Ag2GaAlO4 (space group C2/m), at 10 GPa by PET-OMAD-S+D3(BJ) (machine-learned potential) -> average volume per atom 10.0 Å3/atom
ZrSnTe4 (space group P2/m) by optB88-vdW -> average volume per atom 33.8 Å3/atom
PbSiCl6 (space group C2), +2.4% strain applied along the [100] axis by MACE-MPA-0+D3(BJ) (machine-learned potential) -> average volume per atom 29.3 Å3/atom
MoCoSi4 (space group R-3m), at 1.5 GPa by CHGNet 0.3.0 (machine-learned potential) (remark: doubtful: it relaxed to a cell whose proportions differ from the given one's by over 8%) -> average volume per atom 13.8 Å3/atom
TiAl3N4 (space group P-43m) by rVV10 -> average volume per atom 11.3 Å3/atom
LaFeSe3 (space group Pm-3m) by GGA-PBE -> average volume per atom 22.7 Å3/atom
FeS (iron monosulfide) (space group F-43m) by PET-OMat-S (machine-learned potential) -> average volume per atom 16.2 Å3/atom; vs lab value: FeS (P-62c): volume 15.10 Å³/atom (diffraction)
ScInAlN3 (space group P3m1) by PET-OMat-S (machine-learned potential) -> average volume per atom 11.0 Å3/atom
NaLiNb2O6 (space group R3), under biaxial strain of +2% in the (11-20) plane by PET-OMat-S (machine-learned potential) -> average volume per atom 12.3 Å3/atom
Mn2Fe3Pt4Ni3 (space group Amm2), +3% strain applied along the [001] axis by GGA-PBE -> average volume per atom 13.5 Å3/atom
BiTaO4 (bismuth orthotantalate) (space group I4_1/amd) by PET-OMAD-S+D3(BJ) (machine-learned potential) -> average volume per atom 15.4 Å3/atom; vs lab value: BiTaO4 (Pnna): volume 13.72 Å³/atom (diffraction)
MoGeSi (space group P21/m) by PET-OMat-S (machine-learned potential) -> average volume per atom 15.2 Å3/atom
YLuSe2F2 (space group R-3m), under biaxial strain of +1.6% in the (0001) plane by MACE-MPA-0 (machine-learned potential) -> average volume per atom 21.9 Å3/atom
InGaS2 (space group P-3m1), under biaxial strain of -0.75% in the (0001) plane by PET-OMAD-S+D3(BJ) (machine-learned potential) -> average volume per atom 22.2 Å3/atom
Sr2HfSnO6 (space group P4/m), +2% biaxial strain in the (001) plane by DFT-LDA -> average volume per atom 13.5 Å3/atom
Nb2Ti3W3N8 (space group P3m1), under biaxial strain of +3% in the (0001) plane by r²SCAN -> average volume per atom 10.7 Å3/atom
WReO6 (space group P4/mmm) by GGA-PBEsol -> average volume per atom 13.6 Å3/atom
Zn3O2Se (space group Imm2) by MACE-MPA-0 (machine-learned potential) -> average volume per atom 15.3 Å3/atom
HfPtS4 (space group P2/m), under biaxial strain of +0.75% in the (100) plane by DFT-LDA -> average volume per atom 19.3 Å3/atom
Ni2Al5 (space group R-3m), under biaxial strain of +1.6% in the (0001) plane by DFT-LDA -> average volume per atom 13.9 Å3/atom
YAl2Si2 (space group P-3m1) by GGA-PBE -> average volume per atom 20.2 Å3/atom; vs lab value: volume 20.06 Å³/atom (diffraction)
Y2CdS4 thiospinel, under biaxial strain of -3% in the (001) plane by DFT-LDA -> average volume per atom 23.4 Å3/atom
cubic sodium metatantalate (space group Pm-3m), +1.5% strain applied along the [001] axis by GGA-PBE -> average volume per atom 12.8 Å3/atom; vs lab value: unstrained NaTaO3 (Pm-3m): volume 12.15 Å³/atom (diffraction)
Ti5SiN8 (space group F-43m), -2% biaxial strain in the (001) plane by GGA-PBE -> average volume per atom 10.3 Å3/atom
ScIn2GaO6 (space group R3), -3.6% biaxial strain in the (0001) plane by GGA-PBE -> average volume per atom 11.6 Å3/atom
InGa3N4 (space group P3m1) by PET-OMAD-S (machine-learned potential) -> average volume per atom 12.4 Å3/atom
BaMnSb2 (space group I4/mmm), -1.5% strain applied along the [110] axis by GGA-PBEsol -> average volume per atom 28.5 Å3/atom; vs lab value: unstrained BaMnSb2 (I4/mmm): volume 31.22 Å³/atom (diffraction)
Rb2SCl3I3 (space group R3m) by GGA-PBEsol -> average volume per atom 33.4 Å3/atom
simple cubic elemental antimony, under an applied pressure of 1.5 GPa by GGA-PBEsol -> average volume per atom 28.1 Å3/atom; vs lab value: Sb (Pm-3m) at ambient pressure: volume 31.55 Å³/atom (diffraction)
In3GaN4 (space group Cm), under biaxial strain of -2.4% in the (100) plane by SevenNet-l3i5+D3(BJ) (machine-learned potential) -> average volume per atom 14.2 Å3/atom
HfSn3S8 (space group R-3m), -1.5% uniaxial strain along [1-100] by GGA-PBE -> average volume per atom 24.1 Å3/atom
zinc-blende GaAs (space group F-43m), -3% biaxial strain in the (001) plane by GGA-PBEsol -> average volume per atom 22.4 Å3/atom; vs lab value: unstrained GaAs (F-43m): volume 22.59 Å³/atom (diffraction)